Q: What does PBEsol give for YZrZn6 [P-6m2]?
A: The lowest optical phonon at the zone centre (negative if imaginary) is 41.62 cm⁻¹.

Task: estimate the PBEsol result for RbLi2As [Fm-3m].
Answer: lowest optical phonon at the zone centre (negative if imaginary) 96.00 cm⁻¹, mean electronic relative permittivity 7.984, long-wavelength refractive index (mean over directions) 2.826 and birefringence (extraordinary less ordinary index) 0.000

Task: estimate the r2SCAN+D3(BJ)-ATM result for V2AlC MAX phase ((10-10) biaxial strain, ε = -1%).
Answer: density of states within about 0.2 eV of the Fermi level 0.524 states/eV per atom, energy relative to the unstrained cell 2.987 meV/atom and mean in-plane stress, positive in tension -4.245 GPa

Q: What does DD-r2SCANH give for tetragonal Ba3AlO4F [I4/mcm]?
A: The calculated band gap is 6.86 eV.

Q: What does RPA@r2SCAN give for cubic VRu3B [Pm-3m]?
A: The energy of formation is -0.06 eV/atom.

Task: estimate the BEEF-vdW result for monoclinic MgBeCd4Se2Te4 [C2] ([010] axis strained uniaxially by +1%).
Answer: energy relative to the unstrained cell 0.210 meV/atom and uniaxial stress, positive in tension 0.266 GPa

Task: estimate the r2SCAN+SOC result for tetragonal Ba2Au [I4/mmm].
Answer: density of states within about 0.2 eV of the Fermi level 0.918 states/eV per atom and mean Fermi velocity 3.752 10⁵ m/s

Q: What does HSE06 give for trigonal La3LuO6 [P3m1] (pressurized to 10 GPa)?
A: The lattice constant a is 3.794 Å, the lattice constant c is 11.56 Å, the density is 7.926 g/cm³, the mean distance to the nearest neighbour is 2.312 Å, the shortest distance from Lu to its first shell of neighbours is 2.129 Å and the longest distance from Lu to its first shell of neighbours is 2.231 Å.

Q: What does r2SCAN give for rhombohedral InGeSb2 [R-3m]?
A: The lowest optical phonon at the zone centre (negative if imaginary) is 82.90 cm⁻¹.

Q: What does r2SCAN give for rhombohedral AlB6N4P3 [R3m] ((0001) biaxial strain, ε = -1.5%)?
A: The lowest optical phonon at the zone centre (negative if imaginary) is 107.7 cm⁻¹.

Task: estimate the MACE-MPA-0 (machine-learned potential) result for CdYAl [P63/mmc].
Answer: shear modulus (Hill average) 44.45 GPa, Young's modulus (Hill average) 105.5 GPa, elastic constant C11 136.0 GPa, elastic constant C12 28.50 GPa, elastic constant C13 29.61 GPa and elastic constant C33 75.07 GPa

Q: What does PET-OMat-S (machine-learned potential) give for cubic Hf4N [Pm-3m] (-2.25% [001] uniaxial strain, lateral dimensions fixed)?
A: The energy relative to the unstrained cell is 6.771 meV/atom and the uniaxial stress, positive in tension is -5.483 GPa.

Q: What does r2SCAN give for rhombohedral Bi2Sn3Sb6 [R3m]?
A: The calculated band gap is 0.00 eV.

Task: estimate the PBEsol result for orthorhombic ZrIr [Cmcm].
Answer: volume 17.3 Å³/atom
In experiments on ZrIr (Pm-3m), the volume is 18.26 Å³/atom (diffraction).

Q: What does r2SCAN give for tetragonal NiRhSi4 [P4/mmm]?
A: The shear modulus (Hill average) is 54.55 GPa, the Young's modulus (Hill average) is 148.0 GPa, the highest zone-centre vibration of the computed cell is 432.3 cm⁻¹, the energy of mixing from NiSi2 and RhSi2 in the Fm-3m structure is -29.15 meV/atom, the Poisson's ratio (Hill average) is 0.357 and the longitudinal speed of sound in a polycrystal is 6.707 km/s.

Q: What does HSE06 give for triclinic Ca2AlCoO5 [P1] (remark: not the ground state)?
A: The largest spin moment on one atom is 2.954 μB.

Q: What does PBEsol give for monoclinic VW2CN2 [C2]?
A: The elastic Debye temperature is 701.3 K.

Task: estimate the TM result for cubic TaPdCu4 [F-43m].
Answer: density of states within about 0.2 eV of the Fermi level 0.579 states/eV per atom

Task: estimate the vdW-DF result for tetragonal RhAl7 [P4/mmm].
Answer: density of states within about 0.2 eV of the Fermi level 0.340 states/eV per atom

Q: What does vdW-DF2 give for orthorhombic ZrTi2O [Cmmm]?
A: The calculated band gap is 0.00 eV.

Task: estimate the r2SCAN result for orthorhombic Ti2CoN [Cmcm].
Answer: density 6.147 g/cm³, mean distance to the nearest neighbour 2.155 Å, lattice constant a 2.904 Å, lattice constant b 14.88 Å, lattice constant c 4.216 Å and mean distance from Co to its 2 nearest neighbours 2.435 Å

Task: estimate the r2SCAN result for tetragonal YC2 [I4/mmm].
Answer: lowest optical phonon at the zone centre (negative if imaginary) 328.2 cm⁻¹

Task: estimate the HSE06 result for rhombohedral LuRhH6 [R-3m].
Answer: elastic constant C13 46.01 GPa, elastic constant C33 146.4 GPa, elastic constant C44 32.12 GPa, Poisson's ratio (Hill average) 0.266, longitudinal speed of sound in a polycrystal 4.458 km/s and transverse speed of sound in a polycrystal 2.517 km/s

Task: estimate the PBEsol result for Fr5CuO2Te [P4/mmm] (-2% biaxial strain in the (110) plane) (remark: without LO-TO splitting).
Answer: top optical phonon 618 cm-1

Q: What does RPA@r2SCAN give for cubic Ba2AuAs [Fm-3m]?
A: The energy of formation is -1.10 eV/atom.

Task: estimate the PBEsol result for trigonal TlIrTe2 [P-3m1] (constrained to the KIrTe2 lattice) (remark: without LO-TO splitting).
Answer: top optical phonon 175 cm-1

Task: estimate the HSE06 result for tetragonal SiSe2 [I-42d] (pressurized to 3 GPa).
Answer: calculated smallest direct gap 2.986 eV

Task: estimate the PET-OMat-S (machine-learned potential) result for MgGeO3 [R32] (remark: without LO-TO splitting).
Answer: top optical phonon 683 cm-1
When MgGeO3 (R-3) is measured, the highest zone-centre phonon is 719 cm⁻¹ (powder, 293 K, Raman spectroscopy).

Q: What does PET-OMat-S (machine-learned potential) give for tetragonal ZrTiGe [P4/nmm]?
A: The bulk modulus is 124 GPa.

Q: What does MACE-MPA-0 (machine-learned potential) give for Nb4W3Mo2 [P-3m1]?
A: The bulk modulus is 276 GPa.

Task: estimate the r2SCAN+D3(BJ) result for tetragonal BaYF5 [P4/mmm] ((001) biaxial strain, ε = -2.25%).
Answer: static permittivity 10.3

Task: estimate the PBEsol result for orthorhombic Ca2SnO4 [Pbam] ((001) biaxial strain, ε = -3%) (remark: without LO-TO splitting).
Answer: top optical phonon 629 cm-1